Calculated properties

We ran DFT-r2SCAN on Nb$_{2}$Fe$_{2}$In (P4/mbm) and found that its electronic density of states near the Fermi level (within about 0.2 eV) is 0.730 states/eV per atom.
When HfZrPtTe$_{6}$ (P3m1) is calculated with rev-vdW-DF2, the electronic density of states near the Fermi level (within about 0.2 eV) is 0.307 states/eV per atom.
We ran DFT-PBEsol on Fe$_{5}$Pt$_{4}$Pd (Pmmm) (at a pressure of 4 GPa) and found that its electronic density of states near the Fermi level (within about 0.2 eV) is 0.634 states/eV per atom, its electron spin polarization in an energy window around E$_{F}$ is -37.35 % and its max. atomic spin moment m$_{s}$ is 2.848 μB.
We ran PBEsol+D3(BJ) on AgBi$_{2}$PSe$_{2}$ (I$\bar{4}$m2) and found that its electronic density of states near the Fermi level (within about 0.2 eV) is 0.301 states/eV per atom.
When CoCu$_{2}$Ti$_{4}$ (R$\bar{3}$m) (in the CoCu$_{2}$Al$_{4}$ lattice) is calculated with DFT-HSE06, the electronic density of states near the Fermi level (within about 0.2 eV) is 0.584 states/eV per atom.
We ran DFT (LDA) on Pd$_{3}$Au$_{2}$In$_{2}$ (C2/m) and found that its electronic density of states near the Fermi level (within about 0.2 eV) is 0.306 states/eV per atom.
When TiPt$_{3}$SiGe (P$\bar{6}$m2) is calculated with mBEEF, the electronic density of states near the Fermi level (within about 0.2 eV) is 0.472 states/eV per atom, the electron spin polarization in an energy window around E$_{F}$ is 28.26 % and the max. atomic spin moment m$_{s}$ is 0.578 μB.
When iron(II) sulfide (FeS) (P$\bar{6}$m2) is calculated with DFT-PBEsol (remark: not the ground state), the electronic density of states near the Fermi level (within about 0.2 eV) is 0.909 states/eV per atom, the mean Fermi velocity ⟨v$_{F}$⟩ is 3.161 10⁵ m/s, the electron spin polarization in an energy window around E$_{F}$ is -11.26 %, the isotropic shear modulus μ (Hill approximation) is 51.96 GPa, the VRH Young's modulus is 133.7 GPa and the second-order elastic constant C$_{11}$ is 181.7 GPa.
We ran LDA+SOC on L21 NbCo$_{2}$Al ([001] axis strained by -1.5%, remaining dimensions unchanged) and found that its electronic density of states near the Fermi level (within about 0.2 eV) is 0.798 states/eV per atom, its max. atomic spin moment m$_{s}$ is 0.787 μB and its magnitude of the largest atomic orbital magnetic moment is 0.029 μB. When unstrained NbCo2Al (Fm-3m) is measured, the ordered moment is 0.67 μB (for Co).
When SrMg$_{2}$Zn$_{6}$ (Immm) is calculated with DFT-r2SCAN, the electronic density of states near the Fermi level (within about 0.2 eV) is 0.371 states/eV per atom.
We ran LDA (VWN) on NiAl$_{2}$ (C2/m) (+1.5% isotropic strain within the (100) plane) and found that its electronic density of states near the Fermi level (within about 0.2 eV) is 0.412 states/eV per atom.
When PuNTe (P4/nmm) is calculated with rVV10, the electronic density of states near the Fermi level (within about 0.2 eV) is 1.274 states/eV per atom, the electron spin polarization in an energy window around E$_{F}$ is 64.69 % and the max. atomic spin moment m$_{s}$ is 4.069 μB.